Calculated properties

With MACE-MPA-0 (machine-learned potential), we obtain for Li₁₆Ta₂As₈O (space group R3̄, No. 148) a volume of 17.5 Å³/atom. With PET-OMat-S (machine-learned potential), we obtain for cubic calcium ferrate(IV) a volume of 11.2 Å³/atom. With GGA-PBE, we obtain for YSc₂N₃ (space group I4/mmm, No. 139) (remark: doubtful) a lowest optical phonon at the zone centre (negative if imaginary) of 79.70 cm⁻¹. With SevenNet-0 (machine-learned potential), we obtain for B2 CuZr (+0.5% uniaxial strain along [110]) an energy relative to the unstrained cell of 0.052 meV/atom and a uniaxial stress, positive in tension of 0.190 GPa. With MACE-MPA-0 (machine-learned potential), we obtain for HfZr₅N₆ (space group C2/m, No. 12) a volume of 12.1 Å³/atom. With GGA-PBEsol, we obtain for CuAu-ordered InGaP2 (space group P-4m2) a shear modulus (Hill average) of 40.44 GPa, a Young's modulus (Hill average) of 102.7 GPa, an elastic constant C11 of 135.7 GPa, an elastic constant C12 of 30.12 GPa and an elastic constant C13 of 56.41 GPa. Calculations on wurtzite-derived orthorhombic zinc tin nitride (space group Pna2₁, No. 33) with r²SCAN yield a volume of 13.5 Å³/atom. With GGA-PBE, we obtain for Sr2HfTiO6 (space group P4/mmm) (+1.5% biaxial strain in the (110) plane) an electron effective mass of 0.68 m_e. Calculations on ordered Ge₀.₅Si₀.₅C (space group P3m1, No. 156) (+3.6% biaxial strain in the (11-20) plane) with MACE-MPA-0 (machine-learned potential) (remark: without LO-TO splitting) yield a highest zone-center phonon of 685 cm-1. Calculations on Hf₂ZrVSi₄ (space group Pmmm, No. 47) (at 12 GPa) with GGA-PBE yield a volume of 15.3 Å³/atom. Calculations on FeIr2Sn3 (space group Cmmm) (on the lattice of FeCo2Sn3) with GGA-PBEsol yield a magnetic moment of 0.25 μB/atom. With LDA, we obtain for HfVO4 (space group I-4m2) (started as Imm2) a density of states within about 0.2 eV of the Fermi level of 0.536 states/eV per atom, a spin polarisation near the Fermi level of 88.66 %, a largest spin moment on one atom of 0.871 μB and an energy relative to the I-4m2 structure of 0.06 meV/atom. Calculations on TaNbCN (space group R3m, No. 160) with GGA-PBEsol yield a density of states within about 0.2 eV of the Fermi level of 0.299 states/eV per atom and a mean Fermi velocity of 7.788 10⁵ m/s. Calculations on NbMo₂S₃Se₃ (space group P3m1, No. 156) with optB88-vdW yield a formation energy of -0.95 eV/atom. Calculations on stishovite (silicon dioxide) with LDA (remark: doubtful: it includes the strain energy of another functional's geometry) yield an energy relative to the Cm structure of -40.73 meV/atom. Calculations on wurtzite AlN (space group P63mc) (-1.5% biaxial strain in the (0001) plane) with PBE+D4 yield a computed smallest direct gap of 4.608 eV. Measurements on unstrained AlN (wurtzite, P63mc) find a band gap of 6.1 eV (single crystal, 1.7 K, optical reflectance plus estimated exciton binding energy). Calculations on Al₆PAs₂Sb₃ (space group P3m1, No. 156) with HSE03 yield a computed band gap of 0.93 eV. Calculations on germanium monoselenide (space group Pnma, No. 62) (on the lattice of SnSe) with rVV10 yield a mean distance to the nearest neighbour of 2.597 Å and a mean distance from the Ge site to its 3 nearest neighbours of 2.683 Å. Calculations on a 2D slab of cadmium(II) oxide with HSE06 yield an electron affinity of 3.82 eV. With GGA-PBEsol, we obtain for MoB (space group I41/amd) (+1% biaxial strain in the (100) plane) a volume of 10.3 Å³/atom. Experimentally, unstrained MoB (I41/amd) has a volume of 10.23 Å³/atom (diffraction). Calculations on PtNiSi (space group F-43m) with rSCAN yield a density of states within about 0.2 eV of the Fermi level of 0.569 states/eV per atom and a mean Fermi velocity of 7.168 10⁵ m/s. Calculations on Sr₂MoTiO₆ (space group P4/mmm, No. 123) with GGA-PBE (remark: doubtful: it includes the strain energy of another functional's geometry) yield a formation energy of -2.75 eV/atom. Calculations on ScYAlN₃ (space group I4mm, No. 107) with mBJ yield a hole mass (harmonic mean over directions) of 0.494 m_e. With PW91, we obtain for LaIr₃GeSi (space group P6/mmm, No. 191) (remark: doubtful: it includes the strain energy of another functional's geometry) an energy relative to the P-6m2 order of -11.52 meV/atom.